Calculated properties

Crystal	Space group	Case	Functional	Remark	Result	experiment
Cu3AgPd5	I-4m2	-	vdW-DF2	doubtful	N(E) within ~0.2 eV of EF 1.222 states/eV per atom	-
Ni2AgAl3	P3m1	-	r²SCAN+SOC	-	N(E) within ~0.2 eV of EF 0.413 states/eV per atom	-
CoPdNi3	Imm2	[001] axis strained uniaxially by +2.4%	r²SCAN	-	N(E) within ~0.2 eV of EF 1.110 states/eV per atom; spin polarization near the Fermi level -74.74 %; maximum spin magnetic moment on a single atom 2.028 μ_B	-
Fe2ZnSi	P4/mmm	-	PBEsol+SOC	-	N(E) within ~0.2 eV of EF 0.892 states/eV per atom; maximum spin magnetic moment on a single atom 0.711 μ_B; magnitude of the largest atomic orbital magnetic moment 0.033 μ_B	-
Nb3Ru2Mo2	R-3m	-	optB86b-vdW	-	N(E) within ~0.2 eV of EF 0.953 states/eV per atom	-
Hf3Ir	Pm-3n	-	r²SCAN	-	N(E) within ~0.2 eV of EF 1.099 states/eV per atom	-
CsRbNbCl4Br2	I-4m2	[001] axis strained uniaxially by -3%	r²SCAN	-	N(E) within ~0.2 eV of EF 1.219 states/eV per atom; strain-induced change in total energy 1.295 meV per atom; uniaxial stress σ (positive in tension) -0.372 GPa	-
HfTa3Zr4	Cmmm	-	GGA-PBEsol	-	N(E) within ~0.2 eV of EF 1.532 states/eV per atom	-
Ca2Pd4As3Sb	P-4m2	-	N12	-	N(E) within ~0.2 eV of EF 0.487 states/eV per atom	-
CrPd2Zn6	C2/m	at the lattice parameters of CrPd2Au6	MS-PBEl	-	N(E) within ~0.2 eV of EF 0.367 states/eV per atom; spin polarization near the Fermi level 9.48 %; maximum spin magnetic moment on a single atom 3.782 μ_B	-
Co6N	P-31m	spins ferromagnetic	WC	-	N(E) within ~0.2 eV of EF 1.205 states/eV per atom; spin polarization near the Fermi level -48.79 %; maximum spin magnetic moment on a single atom 1.343 μ_B	-
PdMn2B	Cmcm	-	GGA-PBEsol	not the ground state	N(E) within ~0.2 eV of EF 0.851 states/eV per atom; spin polarization near the Fermi level 2.89 %; maximum spin magnetic moment on a single atom 1.099 μ_B	-
V5MnSi2	P-4m2	[001] axis strained uniaxially by +1.5%	AM05	-	N(E) within ~0.2 eV of EF 0.719 states/eV per atom	-
Ta4AlW5	P4/mmm	+2.4% biaxial (100) strain at constant perpendicular cell length	GGA-PBEsol	-	N(E) within ~0.2 eV of EF 0.787 states/eV per atom; strain-induced change in total energy 31.36 meV per atom; average in-plane normal stress (+ tensile, − compressive) 12.06 GPa	-
fct FePt	-	under 8 GPa pressure	GGA-PBEsol	-	N(E) within ~0.2 eV of EF 0.634 states/eV per atom; Fermi-surface average of vF 5.025 10⁵ m/s; spin polarization near the Fermi level -28.64 %; maximum spin magnetic moment on a single atom 2.781 μ_B; μ_orb of the most magnetic element 0.059 μ_B	FePt (P4/mmm): ordered moment = 2.8 μB (for Fe, by neutron diffraction, on a bulk sample)
La3IrNi2Pb3	P-62m	-	WC	-	N(E) within ~0.2 eV of EF 0.514 states/eV per atom	-